DFT results

CoPd3 in Pm-3m by r²SCAN -> mean atomic volume 14 Å³/atom
Zn2AuSbO6 in I212121 by r2SCAN+rVV10 -> mean atomic volume 12 Å³/atom
FeRh3Bi8 in Cm by r2SCAN+rVV10 -> mean atomic volume 24 Å³/atom
zincblende CrTe by r²SCAN -> mean atomic volume 30 Å³/atom [experimental value: CrTe (P63/mmc): volume 21.31 Å³/atom (diffraction)]
Y2ZnRuO6 in P21/c by r²SCAN -> mean atomic volume 13 Å³/atom
Cs2Au2CdBi2 in Ibam by r²SCAN -> mean atomic volume 42 Å³/atom
GeS3 in P-3m1 by r2SCAN+rVV10 -> mean atomic volume 22 Å³/atom
ScTeI7 in P63/mmc by r2SCAN+rVV10 -> mean atomic volume 44 Å³/atom
ScAlMo2Sb2O12 in Cmmm by r2SCAN+rVV10 -> mean atomic volume 11 Å³/atom
Ba2SrAlN3 in P21/m, without spin polarization by r²SCAN -> mean atomic volume 21 Å³/atom
LiFeGeO4 in Pc by r2SCAN+U -> mean atomic volume 13 Å³/atom
CmPS3 in P-1 by r2SCAN+rVV10 -> mean atomic volume 24 Å³/atom
Mg2ZnO3 in Imm2 by r²SCAN -> mean atomic volume 12 Å³/atom
Na3Os3Mo5O24 in R3 by r2SCAN+U -> mean atomic volume 12 Å³/atom
CuZr2N3 in R3m by r²SCAN -> mean atomic volume 14 Å³/atom
MnNb7S4 in P4mm by r2SCAN+rVV10 -> mean atomic volume 17 Å³/atom
SeO in Fmm2 by r2SCAN+rVV10 -> mean atomic volume 16 Å³/atom
Be2CON2 in Pnma by r2SCAN+rVV10 -> mean atomic volume 9 Å³/atom
Tl2CdSnTe4 in I-42m by r2SCAN+rVV10 -> mean atomic volume 33 Å³/atom [experimental value: volume 32.02 Å³/atom (175 K, diffraction)]
RbNaCoMnSe3 in Cmc21 by r²SCAN -> mean atomic volume 27 Å³/atom
LaSbO4 in P21/c by r2SCAN+rVV10 -> mean atomic volume 15 Å³/atom
C2NF3 in R3m by HSE06+D3 -> mean atomic volume 15 Å³/atom
CoZn2Si in P4/nmm by r²SCAN -> mean atomic volume 14 Å³/atom
Co20Ni3B6 in Fm-3m by r²SCAN -> mean atomic volume 10 Å³/atom